Compound; Space group; System; experiment; Theory; Result
Ta2Pt9Al; P4/mmm; -; -; HSE06 hybrid DFT; density of states within about 0.4 eV of the Fermi level 0.475 states/eV per atom
Pd6 Sb2 Si1; P31m, No. 157; Bi_Sb, 1 in every 12 substituted; -; HSE06 hybrid DFT; density of states within about 0.4 eV of the Fermi level 0.261 states/eV per atom
Au1 Ga2 Se4; P-42m, No. 111; Si_Ga, 1 in every 8 substituted; -; r2SCAN+rVV10; density of states within about 0.4 eV of the Fermi level 0.408 states/eV per atom
Mo2 Nb2 S7 Se1; P3m1, No. 156; -; -; rev-vdW-DF2; density of states within about 0.4 eV of the Fermi level 0.375 states/eV per atom
ordered Hf0.5Ti2.5N2; P-1, No. 2; V_Ti^{0} (site 3 of 3), 30 atoms per supercell; -; DFT (PBEsol); density of states within about 0.4 eV of the Fermi level 0.560 states/eV per atom
Ba5 Bi1 Sn2; I4/mcm, No. 140; V_Sn^{0}, 32 atoms per supercell; -; DFT (PBEsol); density of states within about 0.4 eV of the Fermi level 0.695 states/eV per atom
Ir4 Mg3 Zr1; P4/mmm, No. 123; -; -; HSE06 hybrid DFT; density of states within about 0.4 eV of the Fermi level 0.285 states/eV per atom
B6 Mo1 Zr2; P6/mmm, No. 191; B_i^{0}, 27 atoms per supercell; -; r2SCAN meta-GGA; density of states within about 0.4 eV of the Fermi level 0.319 states/eV per atom
L12-ordered CrPt3; -; -; ordered moment 2.88 μB (for Cr, polarized neutron diffraction); r2SCAN+rVV10; "density of states within about 0.4 eV of the Fermi level 1.100 states/eV per atom; spin polarisation near the Fermi level 50.04 %; largest spin moment on one atom 3.135 μB"
C4 Nb1 Si2 W1; P3m1, No. 156; V_W^{0}, 32 atoms per supercell; -; r2SCAN meta-GGA; density of states within about 0.4 eV of the Fermi level 0.259 states/eV per atom
cobalt distannide; I4/mcm, No. 140; Bi_Co, 1 in every 8 substituted; -; r2SCAN meta-GGA; density of states within about 0.4 eV of the Fermi level 0.594 states/eV per atom
O4 Pt1 Rb3; I4/mmm, No. 139; Rb_i^{0}, 32 atoms per supercell; -; r2SCAN+D3(BJ); density of states within about 0.4 eV of the Fermi level 0.907 states/eV per atom